Simulation summary

We ran PET-OMat-S (machine-learned potential) on NaLi2Ce3S6 (C2/m) and found that its transverse speed of sound in a polycrystal is 2.359 km/s and its elastic Debye temperature is 273.1 K.
When trigonal Ba3SrTa2O9 (P-3m1) (+1.2% biaxial strain parallel to (10-10)) is calculated with TM, the theoretical band gap is 3.46 eV.
When rhombohedral strontium carbonate (SrCO3) (R3m) is calculated with HSE12s, the theoretical smallest direct gap is 6.899 eV, the hole mass (harmonic mean over directions) is 1.827 m_e, the shear modulus (Hill average) is 32.88 GPa, the Young's modulus (Hill average) is 82.70 GPa, the elastic constant C11 is 149.8 GPa and the elastic constant C12 is 46.37 GPa. In the lab, SrCO3 (strontianite (aragonite type), Pnma) shows a shear modulus of 32 GPa (single crystal, 298 K, aggregate from single-crystal stiffnesses, Brillouin spectroscopy).
When alpha-quartz SiO2 (P3221) is calculated with HSE, the theoretical band gap is 7.78 eV. Measurements on it find a band gap of 9.0 eV (quartz, approximate).
We ran SevenNet-0 (machine-learned potential) on tetragonal LaY2TiO (P4/mmm) and found that its bulk modulus is 66 GPa.
We ran r²SCAN on Cu2Al2Se3Te (C2) and found that its mean electron effective mass is 0.16 electron masses.
When tetragonal BaSrCuO2Se (I4/mmm) is calculated with MS0, the density of states within about 0.4 eV of the Fermi level is 0.270 states/eV per atom.
When tetragonal ZrTiAgIn (P4mm) (lattice parameters set to ZrTiCuIn values) is calculated with GGA-PBEsol, the resistivity at 300 K is 19.4 μΩ cm.
We ran MS1 on monoclinic Mg2Cd4SeSTe4 (C2) and found that its mean electron effective mass is 0.11 electron masses.
We ran r²SCAN on rhombohedral YAlCO (R-3m) and found that its formation energy is -1.89 eV per atom.
When Sr2MgZn (P4/mmm) (+3.38% shear strain between [100] and [001]) is calculated with r²SCAN (remark: without LO-TO splitting), the highest zone-center phonon frequency is 171 cm⁻¹.
When lime (calcium oxide) (+0.8% biaxial strain parallel to (111)) is calculated with DD-RSH-CAM, the theoretical band gap is 7.14 eV. When unstrained CaO (Fm-3m) is measured, the band gap is 7.0 eV.
When rhombohedral IrCuAl4 (R-3m) is calculated with HSE, the formation energy is -0.50 eV per atom.
We ran GGA-PBEsol on rhombohedral ordered ZnS0.75Te0.25 (R3m) (remark: without LO-TO splitting) and found that its highest zone-center phonon frequency is 333 cm⁻¹.
When trigonal ordered Ta0.5Nb1.5CN (P3m1) is calculated with SevenNet-0 (machine-learned potential), the volume is 11.5 Å³ per atom.
We ran r²SCAN on hexagonal KGeAs (P6_3mc) and found that its mean electron effective mass is 0.11 electron masses.
We ran HSE on trigonal CaIn2Ga2 (P-3m1) and found that its theoretical band gap is 0.00 eV.
We ran HSE on Ti2PbO2 (I4/mmm) (remark: doubtful: the cell isn't fully relaxed) and found that its theoretical band gap is 0.00 eV.
We ran r²SCAN on AlAsS4 (I-4) and found that its volume is 24.1 Å³ per atom.
We ran r²SCAN on cubic MnFe7 (Fm-3m) and found that its largest spin moment on one atom is 3.567 μB.
We ran HSE on hexagonal BaCuSi (P6_3/mmc) and found that its formation energy is -0.25 eV per atom.
When tetragonal ordered K0.5Rb0.5AlO2 (I-4) is calculated with MACE-MPA-0 (machine-learned potential), the bulk modulus is 69 GPa.
We ran r2SCAN+D4 on tetragonal ordered Sr0.5Ca0.5O (P-4m2) and found that its mean electronic relative permittivity is 3.140, its long-wavelength refractive index (mean over directions) is 1.772 and its birefringence (extraordinary less ordinary index) is 0.004.
We ran GGA-PBEsol on trigonal ordered AlAs0.5Sb0.5 (P3m1) (-1.2% biaxial strain parallel to (10-10)) (remark: without LO-TO splitting) and found that its highest zone-center phonon frequency is 363 cm⁻¹.